Calculated properties

Mn7Co (space group Im-3m) was studied in DFT (PBE) (remark: doubtful), where its magnetic moment per atom equals 1.20 Bohr magnetons per atom.

A sheet of Mo1 Re1 Se4 (uniaxially strained in-plane by +1.6%, normal to a shortest lattice vector) was studied in DFT-LDA, where its electron work function equals 4.67 eV.

Within DFT-LDA, CoNi3Si2 (space group P21/m) is found to have an electronic density of states near the Fermi level (within about 0.4 eV) of 0.489 states/eV per atom.

Within DFT (PBE), ordered Mo5Ge1.5Si1.5 (space group Fmm2) (uniaxial [100] strain of -0.8%) is found to have an a of 4.902 Å, a lattice parameter b of 13.88 Å, a lattice constant c of 13.85 Å, a volumetric mass density of 8.891 g/cc, an average nearest-neighbor distance of 2.535 Å and a shortest Ge nearest-neighbour distance of 2.568 Å.

Within DFT-LDA, ordered Mg0.5Zn0.5S0.5Se0.5 (space group P3m1) is found to have a computed band-gap energy of 1.64 eV.

Within DFT-LDA, CuFe7C2 (space group P4/mmm) (-1.5% biaxial strain in the (001) plane, other dimensions held) is found to have an average nearest-neighbor distance of 1.962 Å, a shortest Fe nearest-neighbour distance of 1.799 Å and a longest Fe–neighbour distance in the first coordination sphere of 2.582 Å.

Within DFT (PBEsol), C2 Rh6 Sc1 Se2 (space group Pm) ((010) biaxial strain, ε∥ = +3%, ε⊥ = 0) (remark: doubtful) is found to have a strain energy of 19.90 meV atom⁻¹.

Within MEAM (force field), Fe1 Ni1 (space group C2/m) is found to have a volume per atom of 11.5 A^3/atom. In the lab, Fe1 Ni1 (P4/mmm) shows a volume of 11.49 Å³/atom (diffraction).

Within DFT (PBE), rock-salt VC is found to have an electronic density of states near the Fermi level (within about 0.2 eV) of 0.578 states/eV per atom, an average band velocity magnitude at EF of 4.578 10⁵ m/s, a G_Hill of 207.8 GPa, an aggregate Young's modulus Y (VRH) of 507.6 GPa, a second-order elastic constant C11 of 639.3 GPa and a second-order elastic constant C12 of 136.1 GPa. Experiment gives VC (Fm-3m) a shear modulus of 163 GPa (polycrystal, 298 K) and a Young's modulus of 430 GPa (cubic).

ordered Sc0.25In0.25Al0.5N (space group P2/m) was studied in DFT (PBEsol), where its softest optical mode frequency at q = 0 (negative if unstable) equals 151.9 cm⁻¹, its average ε∞ equals 7.635 and its directionally averaged long-wavelength refractive index equals 2.763.

ordered Ge0.25Si0.75O2 (space group C2) (constrained to the SnSi3O8 lattice) was studied in DFT (PBE), where its computed lowest direct bandgap equals 4.816 eV.

Within DFT-LDA, NiAs-type AlAs (space group P63/mmc) is found to have a volume per atom of 17.7 A^3/atom. When AlAs (F-43m) is measured, the volume is 22.67 Å³/atom (diffraction).

Within r2SCAN meta-GGA, Co3 Fe1 Ni3 Pt1 (space group P-4m2) (remark: doubtful: it includes the strain energy of another functional's geometry) is found to have a formation energy from the elements of -0.07 eV atom⁻¹.

Within GFN1-xTB (tight binding), Al1 As6 Ga6 Sb1 (space group Cm) (pressure: 2 GPa) is found to have a volume per atom of 23.6 A^3/atom.

Within revPBE, Al2 Ca1 Hf1 O6 (space group P4/mmm) is found to have an electron effective mass m* of 0.61 m_0.

Within DFT (PBE), Ba1 Ca1 Mg1 O8 Si2 Sr1 (space group P3m1) (uniaxial [0001] strain of -1.5%) is found to have a strain energy of 2.253 meV atom⁻¹ and a tension-positive uniaxial stress of -3.507 GPa.